First-principles data

According to r²SCAN, La3S4 [Cmmm, no. 65] has a calculated bandgap of 0.0 eV.

At the r²SCAN+D3(BJ) level, CBr3F [Pnma] shows an average volume per atom of 26 Å^3/atom.

At the PBEsol level, MgBeMn2Te4 [Cm, no. 8] shows a magnetization M of 0.0 Bohr magnetons per atom.

At the r²SCAN level, Nb7Ni6 mu phase (at 20 GPa) shows a density of states within about 0.4 eV of the Fermi energy of 0.891 states/eV per atom.

According to rVV10, C4O2S4 [P21/c, no. 14] has an average volume per atom of 16 Å^3/atom. When C4O2S4 (P21/c) is measured, the volume is 17.27 Å³/atom (293 K, diffraction).

At the GLLB-SC level, OsAsSe [P21/c] shows a calculated lowest direct bandgap of 1.834 eV.

According to HISS, Rh4NiCu5 [P3m1, no. 156] has a density of states within about 0.2 eV of the Fermi energy of 0.275 states/eV per atom, a spin polarization P close to the Fermi level of -9.69 % and a maximum local spin moment of 1.391 μ_B.

According to OFR2, Hf4Ta4MnFe7 [P-43m] has a formation enthalpy of -0.2 eV/atom.

According to HSE03, Y2S2Se [Imm2, no. 44] has a calculated bandgap of 2.1 eV.

At the HSE12s level, Co5Al6 [Immm, no. 71] (+1.6% uniaxial deformation along [100]) shows a calculated bandgap of 0.0 eV.

According to PBEsol, LuGaB2O6 [R-3, no. 148] ((0001) biaxial strain, ε = +3%) has an average volume per atom of 10 Å^3/atom.

At the r²SCAN level, Sc2IrNi2Pt [C2/c, no. 15] (shear strain of +3.38% between the [001] and [010] directions) shows a density of states within about 0.4 eV of the Fermi energy of 0.819 states/eV per atom, a strain energy per atom of 4.191 meV/atom and a shear stress τ of 2.603 GPa.